DFT results

compound & symmetry & case & functional & remark & result & experiment \\
\hline
K2NaFeF6 & Fm-3m & on the lattice of Rb2NaFeF6 & DFT-PBE & without LO-TO splitting & highest optical phonon frequency at Γ 483 cm⁻¹ & - \\
Sn2S3Se & Pmc21 & +1.2% uniaxial strain along [010] & HSE06@PBE & - & calculated band gap 1.31 eV & - \\
half-Heusler TiCoAs & - & - & GW (G0W0 from PBE) & - & calculated band gap 1.53 eV & - \\
PdPtNi$_2$Si$_4$ & Pm & +4.5% uniaxial strain along [010] & LDA+SOC & - & density of electronic states g(E) within roughly 0.2 eV on either side of the Fermi level 0.257 states/eV per atom & - \\
PbCaHf$_2$O$_6$ & Pmm2 & - & SevenNet-0 (machine-learned potential) & - & formation energy per atom -2.97 eV per atom & - \\
TiSiC2 & P3m1 & - & DFT-HSE06 & - & calculated min. direct gap 1.556 eV & - \\
Co$_3$Ir & Pmm2 & +1% biaxial strain in the (001) plane & DFT-PBEsol & - & calculated band gap 0.00 eV & - \\
PbSnTe$_2$ & R$\bar{3}$m & - & DFT-HSE06 & - & calculated band gap 0.74 eV & - \\
VSe & Fm$\bar{3}$m & - & DFT (LDA) & not the ground state & magnetic moment 1.29 μ_B/atom & - \\
ZrNi6Si6 & P6/mmm & - & DFT-r2SCAN & - & density of electronic states g(E) within roughly 0.4 eV on either side of the Fermi level 0.533 states/eV per atom & - \\
fluorite-type CoSi$_2$ & - & at 10 GPa & LAK & - & density of electronic states g(E) within roughly 0.2 eV on either side of the Fermi level 0.310 states/eV per atom; mean Fermi velocity ⟨v$_F$⟩ 7.991 10⁵ m/s & - \\
CoCuAl$_2$ & P4/mmm & - & DFT-r2SCAN & - & magnetic moment 0.16 μ_B/atom & - \\
rock-salt NbC & Fm-3m & - & WC & - & atomic volume 11.0 Å^3/atom & volume 11.16 Å³/atom (diffraction) \\
BAlAsSb & Pmm2 & - & DFT-PBEsol & doubtful & density of electronic states g(E) within roughly 0.2 eV on either side of the Fermi level 0.073 states/eV per atom & - \\
Ti4WCN4 & #44 & - & DFT-PBE & - & crystallographic density D$_x$ 7.508 g/cm^3; mean NN distance 2.129 Å; cell length a 3.014 Å; b 4.268 Å; lattice parameter c 15.24 Å; mean bond length between the W site and its 6 nearest neighbours 2.153 Å & - \\
RuCo$_2$Si$_6$ & P$\bar{3}$m1 & -1% biaxial strain in the (11-20) plane & DFT (LDA) & doubtful & strain energy 2.320 meV per atom & - \\